When Li₂Gd₂FeGa₈ (I4/mmm) is calculated with PBE+U, the a is 4.250 angstrom and the unit cell dimension c is 26.09 angstrom.
We ran DFT-PBEsol on In₃GaAl₂P₆ (P3m1) and found that its a is 4.005 angstrom, its unit cell dimension c is 19.70 angstrom, its density is 3.968 g/cm³, its average nearest-neighbor distance ⟨dNN⟩ is 2.425 angstrom, its d_min(Al–first shell) is 2.354 angstrom and its longest Al–X distance (X = first-shell neighbor) is 2.423 angstrom.
We ran DFT-PBE on SiGe (P2/c) (+4.5% (001) biaxial strain) and found that its a is 2.897 angstrom, its b-axis lattice constant is 7.440 angstrom, its unit cell dimension c is 3.723 angstrom, its density is 4.521 g/cm³, its average nearest-neighbor distance ⟨dNN⟩ is 2.550 angstrom and its d_min(Si–first shell) is 2.468 angstrom.
We ran DFT-PBEsol on ScInN₂ (R3̄m) (-3% [0001] uniaxial strain) and found that its a is 3.270 angstrom, its unit cell dimension c is 15.08 angstrom, its density is 6.696 g/cm³, its average nearest-neighbor distance ⟨dNN⟩ is 2.250 angstrom, its d_min(Sc–first shell) is 2.231 angstrom and its longest Sc–X distance (X = first-shell neighbor) is 2.231 angstrom.
We ran DFT-PBE on InAlS₃ (R3c) and found that its a is 6.369 angstrom, its unit cell dimension c is 17.02 angstrom, its density is 3.965 g/cm³, its average nearest-neighbor distance ⟨dNN⟩ is 2.445 angstrom, its d_min(S–first shell) is 2.416 angstrom and its longest S–X distance (X = first-shell neighbor) is 2.715 angstrom.
When NaInTe2 (I4/mcm) is calculated with DFT-PBE, the a is 8.402 angstrom, the unit cell dimension c is 7.255 angstrom, the density is 5.097 g/cm³ and the average nearest-neighbor distance ⟨dNN⟩ is 3.027 angstrom. In experiments on it, a = 8.33, c = 7.27 Å.
We ran DFT-PBE on CdZnSi (P-6m2) and found that its a is 4.205 angstrom, its density is 5.864 g/cm³ and its average nearest-neighbor distance ⟨dNN⟩ is 2.621 angstrom.
When Sr₂NbTiO₆ (P4/mmm) (+1% (001) biaxial strain) is calculated with DFT-PBEsol, the a is 5.647 angstrom, the unit cell dimension c is 3.950 angstrom, the density is 5.432 g/cm³, the average nearest-neighbor distance ⟨dNN⟩ is 2.147 angstrom, the d_min(Nb–first shell) is 1.975 angstrom and the longest Nb–X distance (X = first-shell neighbor) is 2.003 angstrom.
We ran PBE+U on GdFe₆Ga₂Al₄ (Immm) and found that its a is 4.974 angstrom, its b-axis lattice constant is 8.543 angstrom and its unit cell dimension c is 8.692 angstrom.
When TiNbN₂ (P4/mmm) (+1% [110] uniaxial strain) is calculated with DFT-PBE, the a is 3.082 angstrom, the unit cell dimension c is 4.328 angstrom, the density is 6.816 g/cm³, the average nearest-neighbor distance ⟨dNN⟩ is 2.164 angstrom, the d_min(Ti–first shell) is 2.164 angstrom and the longest Ti–X distance (X = first-shell neighbor) is 2.192 angstrom.
When La₃FeAl₂O₉ (P4/mmm) (-3% (001) biaxial strain) is calculated with DFT-PBEsol, the a is 3.659 angstrom, the unit cell dimension c is 11.65 angstrom, the density is 7.138 g/cm³, the average nearest-neighbor distance ⟨dNN⟩ is 2.000 angstrom, the d_min(La–first shell) is 2.588 angstrom and the longest La–X distance (X = first-shell neighbor) is 2.676 angstrom.
We ran DFT-PBEsol on NaAgLi2H8N4 (C2) (+2.4% uniaxial strain along [001]) and found that its a is 7.844 angstrom, its b-axis lattice constant is 10.08 angstrom, its unit cell dimension c is 5.490 angstrom, its density is 2.241 g/cm³, its average nearest-neighbor distance ⟨dNN⟩ is 1.308 angstrom and its d_min(N–first shell) is 1.031 angstrom.
When SnSiO₄ (C222₁) (-1% (001) biaxial strain) is calculated with DFT-PBEsol, the a is 7.119 angstrom, the b-axis lattice constant is 7.141 angstrom, the unit cell dimension c is 7.495 angstrom, the density is 3.674 g/cm³, the average nearest-neighbor distance ⟨dNN⟩ is 1.694 angstrom and the d_min(O–first shell) is 1.644 angstrom.
When ScSi2TaO8 (I-4m2) (+2% uniaxial strain along [001]) is calculated with DFT-PBE, the a is 6.515 angstrom, the unit cell dimension c is 6.091 angstrom, the density is 5.268 g/cm³, the average nearest-neighbor distance ⟨dNN⟩ is 1.724 angstrom, the d_min(Si–first shell) is 1.653 angstrom and the longest Si–X distance (X = first-shell neighbor) is 1.654 angstrom.
When Hf3VO8 (C2/m) is calculated with DFT-PBEsol, the a is 9.453 angstrom, the b-axis lattice constant is 6.276 angstrom, the unit cell dimension c is 4.760 angstrom, the density is 8.401 g/cm³, the average nearest-neighbor distance ⟨dNN⟩ is 1.990 angstrom and the lattice angle β of the conventional cell is 90.20 degrees.
When famatinite Cu₃SbS₄ (I4̄2m) (-1% (001) biaxial strain) is calculated with DFT (r2SCAN), the a is 5.318 angstrom, the unit cell dimension c is 10.87 angstrom, the density is 4.758 g/cm³, the average nearest-neighbor distance ⟨dNN⟩ is 2.302 angstrom, the d_min(S–first shell) is 2.282 angstrom and the longest S–X distance (X = first-shell neighbor) is 2.433 angstrom. Measurements on unstrained Cu3SbS4 (famatinite, I-42m) find a = 5.384, c = 10.77 Å (299 K, X-ray diffraction) and a density of 4.66 g/cm³.